Calculated properties

1. Pb₂HfTiO₆ (space group P4mm, tetragonal): r²SCAN (remark: doubtful: it includes the strain energy of another functional's geometry) formation energy from the elements -2.72 eV atom⁻¹
2. ReMoS₄, atomically thin sheet, uniaxially strained in-plane by +0.8%, normal to a shortest lattice vector: PET-OMAD-S (machine-learned potential) energy difference ΔE with respect to the unstrained lattice 0.479 meV atom⁻¹, 2D uniaxial stress σ (positive in tension) 0.743 N/m
3. orthorhombic InS (space group Pnnm), at 2 GPa: GGA-PBE V/N 23.2 Å^3/atom [expt.: InS (Pnnm) at ambient pressure: volume = 23.29 Å³/atom (diffraction)]
4. Co₂PtPdSi₄ (space group Pm, monoclinic): GGA-PBE density of states N(E) averaged over approximately E_F ± 0.2 eV 0.260 states/eV per atom
5. Co₂PtNi (space group Pmmm, orthorhombic): LDA density of states N(E) averaged over approximately E_F ± 0.2 eV 1.170 states/eV per atom, average electron speed at the Fermi level 2.785 10⁵ m/s, spin polarisation of the electronic states near the Fermi level -64.23 %, max. atomic spin moment m_s 1.618 μ_B
6. TaSnS₂Se₂ (space group P3m1, trigonal): PBE+D3(BJ) density of states N(E) averaged over approximately E_F ± 0.2 eV 0.484 states/eV per atom
7. LaZnSbS (space group P4/nmm, tetragonal): GGA-PBEsol density of states N(E) averaged over approximately E_F ± 0.2 eV 0.136 states/eV per atom
8. hexagonal perovskite RbNiCl₃, biaxially strained by -1.5% in the (0001) plane: SevenNet-l3i5 (machine-learned potential) energy difference ΔE with respect to the unstrained lattice 1.611 meV atom⁻¹, mean in-plane normal stress in the tension-positive convention -0.690 GPa
9. Zr₃O (space group P6₃22, hexagonal): LDA formation energy from the elements -1.66 eV atom⁻¹
10. NbTaV₂O₈ (space group Pm, monoclinic), biaxially strained by +1% in the (001) plane: revPBE calculated band-gap energy 0.00 eV
11. Li₂AgAl₃O₆ (space group C2/m, monoclinic), biaxially strained by -2.4% in the (001) plane: GGA-PBE energy difference ΔE with respect to the unstrained lattice 8.611 meV atom⁻¹, mean in-plane normal stress in the tension-positive convention -6.143 GPa
12. CSi₃ (space group Pm, monoclinic): rev-vdW-DF2 V/N 15.0 Å^3/atom